We ran r2SCAN+rVV10 on trifluorosulfonium tetrafluoroborate(2-1-13) surface in R3 and found that its surface energy is 0.2 J/m2.
When Tc2GaAlSi2 in C2 is calculated with HSEsol, the net moment is 0.0 μB/atom.
When MgTiVO4 in P4122 is calculated with r2SCAN+U, the energy of formation is -3.0 eV/atom.
When CuHg2AlSe4 in I-42m is calculated with HSE, the energy of formation is -0.6 eV/atom.
We ran r²SCAN on Mn₅N₃ in I4/mmm and found that its volume is 11 Å³/atom.
We ran HSE on CaV₄O₁₁ in C2/m and found that its theoretical band gap is 3.4 eV.
When Nb₂V₂C₃ in C2/m is calculated with r²SCAN, the spread of the superconducting gap over the Fermi surface in r2SCAN, with any correction for spin-orbit coupling is 68 %, the London penetration depth without defects in r2SCAN, with any correction for spin-orbit coupling is 56 nm, the coherence length without defects in r2SCAN, with any correction for spin-orbit coupling is 343 nm, the product of λ and the phonons' mean square energy in r2SCAN, with any correction for spin-orbit coupling is 855 meV² and the logarithmic mean energy of the phonons that couple in r2SCAN, with any correction for spin-orbit coupling is 32.5 meV.
When TmHO in F-43m (temperature: 300) is calculated with r²SCAN, the lattice thermal conductivity along c at 300 K by the Boltzmann equation in r2SCAN is 37.02 W/(m K).
When TaAs4 in C2/c is calculated with r2SCAN+rVV10, the volume is 21 Å³/atom.
We ran a Pourbaix diagram (r2SCAN, with tabulated energies of ions and oxides) on MgPdF₆ in R-3 (pH: 7) and found that its driving force to decompose in water at pH 7 and 1.23 V is 0.64 eV per atom, its share of its atoms other than O and H that dissolve or leave as gas at pH 7 and 1.23 V is 88 % and its volume of the solids with oxygen that it turns into at pH 7 and 1.23 V, over its own is 0.3.
We ran r²SCAN on BaPd₂CdSn in P4/nmm and found that its energy of formation is -0.6 eV/atom.
When calcium peroxide in C2/c is calculated with r2SCAN, at 300 K with vibrations, the volume at 300 K with vibrations by r2SCAN is 12.85 Å³ per atom.
When Ca2Hf3O8 in C2/m is calculated with r2SCAN0, of the electrons alone, at long wavelengths, the birefringence is 0.158 and the refractive index is 1.814.
When PtSnS4 in P-3m1 is calculated with r2SCAN+rVV10, the theoretical least direct gap is 1.69 eV.
When Y₆Rh₅Cu in Cmmm is calculated with r²SCAN, the phonon-limited resistivity at 300 K along the best direction in r2SCAN, with any correction for spin-orbit coupling is 12.92 μΩ cm.
We ran linear response in PBEsol on Ti₃NbN₄ in I4/mmm and found that its electron-phonon coupling λ is 0.96.
We ran linear response in r2SCAN on Al₄Si in I4/m and found that its electron-phonon coupling λ is 0.67.
We ran r²SCAN on the (0001) surface of Ir3Bi2S2 in R-3m and found that its work function is 4.2 eV.
We ran r2SCAN+U on RhTiSbO₆ in P4₂nm (temperature: 300) and found that its lattice thermal conductivity in its best direction at 300 K by the Boltzmann equation in r2SCAN+U is 24.26 W/(m K), its mean lattice thermal conductivity with one isotope of each element at 300 K by the Boltzmann equation in r2SCAN+U is 22.65 W/(m K), its share of the heat-carrying phonons' scattering that is by four-phonon collisions at 300 K by the Boltzmann equation in r2SCAN+U is 3.0 %, its free path beyond which half of the heat is carried at 300 K by the Boltzmann equation in r2SCAN+U is 95.5 nm, its lattice thermal conductivity along a at 300 K by the Boltzmann equation in r2SCAN+U is 21.52 W/(m K) and its lattice thermal conductivity along b at 300 K by the Boltzmann equation in r2SCAN+U is 21.52 W/(m K).
We ran an optimally tuned hybrid (PBE-based) on ordered Ba₁.₅Sr₀.₅ScTaO₆ in Pn-3m and found that its tuned share of exact exchange at short range is 24.5 % and its spread of the Wannier function that it's tuned on is 1.42 Å².
We ran rev-vdW-DF2 on TlMoS2 in P63/mmc and found that its density is 7.40 g/cm³, its energy above competing phases is 63 meV/atom and its states at Fermi level is 0.50 per eV per atom.
We ran r²SCAN on FeW₂O₆ in Immm and found that its density is 8.18 g/cm³, its energy above competing phases is 123 meV/atom, its cohesive energy is 6.14 eV/atom and its states at Fermi level is 0.47 per eV per atom.
We ran HSE on Ba₂CaAl₂O₆ in R-3m and found that its theoretical band gap is 5.5 eV.
When Li₈Cu₃ZnGe₄ in P-43m is calculated with r2SCAN+rVV10, the net moment is 0.0 μB/atom.
When HfTi₂O₆(110) surface in P4₂/mnm is calculated with r²SCAN, the ionization energy is 7.7 eV.
When CsBiUO₆ in Imma (temperature: 900, bands: hse06, carriers: electrons, doping: 19) is calculated with strained cells' stresses (r2SCAN), the longitudinal modulus, as AMSET was given it is 144 GPa.
We ran r²SCAN on NaPd₃Hg₅ in P4/nmm and found that its shear modulus is 13 GPa and its Young's modulus is 35 GPa.
We ran r²SCAN on RbBa₄Zr₄N₈F in I4/mmm and found that its density is 5.49 g/cm³, its energy above competing phases is 21 meV/atom and its cohesive energy is 5.60 eV/atom.
When HfBeBC in P-3m1 is calculated with r²SCAN, the net moment is 0.0 μB/atom.
In experiments on CdSe (P63mc), the band gap is 1.75 eV (wurtzite, 298 K) and the band gap is 1.7 eV (300 K). We ran HSE on wurtzite cadmium selenide in P6₃mc and found that its theoretical least direct gap is 1.58 eV and its theoretical band gap with spin-orbit coupling is 1.45 eV.
We ran r²SCAN on Rb9In4As7 in P-1 and found that its net moment is 0.0 μB/atom.
We ran r2SCAN+rVV10 with independent particles and HSE06's gap, where absorption reaches 1 per μm on LiMg6Ga2AlTe9 in P2/c and found that its photon energy at which absorption reaches 1 per μm is 1.27 eV.